Simulation summary

When Cs2NaTlF6 (space group Fm-3m) is calculated with HSE06, the calculated smallest direct gap is 5.70 eV, the theoretical density is 5.39 g/cm^3 and the energy relative to competing phases is -28 meV atom⁻¹.
We ran r2SCAN+U on NaCrF4 (space group Fdd2) and found that its volume is 12.1 Å^3/atom. As measured, NaCrF4 (P21/c) has a volume of 12.66 Å³/atom (diffraction).
When Zr4NiIr (space group I422) is calculated with r2SCAN, the magnetization M is 0.00 Bohr magnetons per atom.
We ran r2SCAN on LaInF6 (space group C2) and found that its ΔH_f is -3.60 eV per atom.
When W2CoNiSi2 (space group Ama2) is calculated with r2SCAN, the shear modulus G is 173 GPa and the Young's modulus E is 435 GPa.
We ran r2SCAN on LaCu2Ga2 (space group I4/mmm) and found that its ΔH_f is -0.48 eV per atom.
When RbKMn2As2 (space group P4mm) is calculated with r2SCAN, the volume is 25.9 Å^3/atom.
When Ba2BiNbO6 (space group R-3) is calculated with HSE06, the magnetization M is 0.00 Bohr magnetons per atom.
When KAl(CO3)2 (space group R-3m) is calculated with r2SCAN+rVV10, the B_0 is 80 GPa.
When LiFeSe4O10 (space group Pnc2) is calculated with r2SCAN+U, the max. atomic moment is 4.03 Bohr magnetons, the magnetisation μ_0M is 0.00 T and the energetic preference for ferromagnetism over the lowest-lying alternative ordering is -10 meV per magnetic atom.
We ran r2SCAN on Ce3Mn2N6 (space group I4/mmm) and found that its ΔH_f is -1.32 eV per atom.
We ran HSE06 on BaZr(BO3)2 (space group R-3) and found that its ΔH_f is -3.07 eV per atom.